Calculated properties

ThCr2Si2-type Pd2LaAs2
functional: RPBE
volume: 20 Å³/atom

orthorhombic NiCoMn2P2 (Pmn21), (001) biaxial strain, ε = +3%
functional: GGA-PBEsol
lattice constant a: 3.514 Å
lattice constant b: 5.948 Å
lattice constant c: 6.484 Å
density: 7.093 g/cm³
mean distance to the nearest neighbour: 2.214 Å
shortest distance from Co to its first shell of neighbours: 2.148 Å

Al2AsBi (P3m1)
functional: PET-MAD-S 1.6 (machine-learned potential)
remark: without LO-TO splitting
highest zone-center phonon: 347 cm-1

trigonal ordered Cd0.5Zn0.5S (P3m1)
functional: GGA-PBE
volume: 23 Å³/atom

cubic FeSr2SeO6 (Fm-3m)
functional: GGA-PBEsol
density: 5.713 g/cm³
mean distance to the nearest neighbour: 2.098 Å
lattice constant a: 7.786 Å
mean distance from the Se site to its 6 nearest neighbours: 1.929 Å

simple cubic antimony, 1.5 GPa
functional: AM05
volume: 28 Å³/atom
lab value: Sb (Pm-3m) at ambient pressure: volume = 31.55 Å³/atom (diffraction)

orthorhombic H2HgSiO4 (Pmc21)
functional: r²SCAN
formation energy: -1.4 eV/atom

MgCdAlGa3S8 (R3m)
functional: r²SCAN
theoretical smallest direct gap: 1.969 eV